Computed values

| Formula | Space group | Case | Method | Result | observed |
|---|---|---|---|---|---|
| trigonal Mg12Zn12S11ClSe12 | P3m1, trigonal | - | PBE | cell parameter a 8.133 Å; unit cell dimension c 19.91 Å | - |
| layered hexagonal ScN | - | point defect Sn_Sc, 1 in 16 | PBEsol | cell parameter a 3.692 Å; unit cell dimension c 4.464 Å; ⟨d⟩ from the doped site to its 5 NNs 2.174 Å; relative change in volume per atom 0.300 % | - |
| gamma-Ge3N4 | - | - | PBEsol | cell parameter a 8.248 Å; volumetric mass density 6.484 g/cm³; mean nearest-neighbor separation 1.930 Å; mean interatomic distance between germanium and its 4 nearest neighbouring atoms 1.965 Å | a = 8.213 Å (γ, spinel), density = 6.57 g/cm³ (γ, spinel) |
| marcasite-type OsP2 | - | - | r²SCAN | cell parameter a 5.099 Å; unit cell dimension b 5.911 Å; unit cell dimension c 2.945 Å | a = 5.084, b = 5.874, c = 2.904 Å (120 K, diffraction, on the paper's own axes) |
| GeSiO4 | P21 | Ga substituting for Si, 1 in 4 | PBE | cell parameter a 5.144 Å; unit cell dimension b 5.179 Å; unit cell dimension c 7.201 Å; ⟨d⟩ from the doped site to its 4 NNs 1.838 Å; relative change in volume per atom 3.347 % | - |
| monoclinic HfZrTi2S8 | P2/m, monoclinic | point defect Cl_S (site 3 of 4), 12.5% Cl | PBE+D3(BJ) | cell parameter a 6.005 Å; unit cell dimension b 3.471 Å; unit cell dimension c 11.41 Å; ⟨d⟩ from the doped site to its 3 NNs 2.611 Å; relative change in volume per atom -0.396 % | - |
| rhombohedral Mg5Ge | R32, rhombohedral | point defect Zn_Mg (next to 3 Ge and 9 Mg), 1 in 20 | PBE | cell parameter a 5.423 Å; unit cell dimension c 14.97 Å; ⟨d⟩ from the doped site to its 12 NNs 3.082 Å; relative change in volume per atom -1.282 % | - |
| zinc-blende AlP | F-43m, cubic | - | PBE | cell parameter a 5.506 Å; volumetric mass density 2.306 g/cm³; mean nearest-neighbor separation 2.384 Å; mean interatomic distance between aluminum and its 4 nearest neighbouring atoms 2.384 Å | a = 5.451 Å (cubic), density = 2.4 g/cm³ (cubic, 300 K) |
| orthorhombic ordered Ge0.25Si0.75O2 | Cmmm, orthorhombic | point defect Al_Si (site 1 of 2), 1 in 6 | PBE | cell parameter a 6.104 Å; unit cell dimension b 6.098 Å; unit cell dimension c 5.544 Å; ⟨d⟩ from the doped site to its 6 NNs 1.886 Å; relative change in volume per atom 1.774 % | - |
| TaZrCu | I4mm | - | PBEsol | cell parameter a 2.881 Å; unit cell dimension c 12.23 Å; volumetric mass density 10.99 g/cm³; mean nearest-neighbor separation 2.766 Å; minimum atomic pair distance r_min 2.719 Å | - |
| cubic Cu3AgI4 | P-43m, cubic | point defect Te_I, 12.5% Te | PBEsol | cell parameter a 6.047 Å | - |
| ScInN2 | C2/m | O substituting for N (next to 2 In and 4 Sc), 1 in 16 | PBEsol | cell parameter a 10.69 Å; unit cell dimension b 3.227 Å; unit cell dimension c 5.584 Å; ⟨d⟩ from the doped site to its 6 NNs 2.327 Å; relative change in volume per atom 0.119 % | - |